Simulation summary

Formula, Space group, System, measured, Functional, Remark, Volume per atom [Å3/atom]
cubic perovskite PbHfO3, -, -, PbHfO3 (Pbam): volume 14.12 Å³/atom (diffraction), LAK, -, 14
PdPtGe, No. 6, -, -, GGA-PBE, -, 16
LuVN2F2, No. 115, -, -, GGA-PBE, -, 12
Ca3SiGe5, R3, -0.8% biaxial strain in the (0001) plane, -, GGA-PBE, -, 23
NbMnB4, Pmmm, -1.5% uniaxial strain along [010], -, MACE-MPA-0 (machine-learned potential), -, 9
fcc Co, -, -, volume 11.13 Å³/atom (diffraction), optB86b-vdW, -, 11
Zr5CuPb3, No. 193, at 0.5 GPa, -, EAM (force field), doubtful: it relaxed to a cell whose proportions differ from the given one's by over 8%, 26
CoNiSi4, No. 129, -, -, GGA-PBEsol, -, 13
TaNbSe5, Cmcm, at 1 GPa, -, GGA-PBE, -, 39
YCoSn, No. 62, -, -, GGA-PBE, -, 20
Ba2ZrTiO6, No. 38, +3% biaxial strain in the (001) plane, -, rigid-ion Morse (force field), doubtful, 14
In2Ga2P3As, No. 25, -, -, DFT-LDA, -, 23
low quartz (SiO2), -, -, volume 12.55 Å³/atom (diffraction), GGA-PBEsol, -, 13
β-Ge3N4, No. 176, -, -, GGA-PBEsol, -, 13
NbMnSi2, No. 31, -, -, PET-OMat-S (machine-learned potential), -, 14
In2GaAlSb4, No. 160, -, -, GGA-PBE, -, 33